[GGA-PBEsol] hafnium niobium titanium nitride HfNbTi₂N₄ (space group Cmmm): elastic Debye temperature = 702.5 K
[HSE06 hybrid DFT] ordered In₀.₂Al₀.₈Sb (space group Imm2), -1.5% biaxial strain in the (001) plane: computed smallest direct gap = 1.740 eV
[MEAM (force field)] Pt2Mo-type VNi2 (space group Immm), -1.6% biaxial strain in the (010) plane (remark: doubtful: it relaxed to a cell whose proportions differ from the given one's by over 8%): energy relative to the unstrained cell = 10.31 meV/atom, mean in-plane stress, positive in tension = -8.686 GPa
[HSE06 hybrid DFT] Mg-Nb-Ni compound MgNb₂Ni₃ (space group P4/mmm), +0.8% biaxial strain in the (001) plane: computed band gap = 0.00 eV
[vdW-DF2] NiAs-type BaO, +2% biaxial strain in the (10-10) plane, other dimensions held (remark: without LO-TO splitting): highest zone-center phonon frequency = 388 cm-1; vs measured: unstrained BaO (Fm-3m): highest zone-centre phonon = 146 cm⁻¹ (infrared TO mode)
[MS0] Li₂PbGeSe₄ (space group I-42m): mean electron effective mass = 0.30 m_e
[vdW-DF-cx] In₂At₃ (space group I4₁/amd) (remark: doubtful: the k-mesh, or the interpolation on it, may be too coarse): density of states within about 0.2 eV of the Fermi level = 0.174 states/eV per atom
[HLE16] sodium lithium zirconium selenide NaLi₃ZrSe₄ (space group P-43m): mean electronic relative permittivity = 3.154, long-wavelength refractive index (mean over directions) = 1.776, birefringence (extraordinary less ordinary index) = 0.000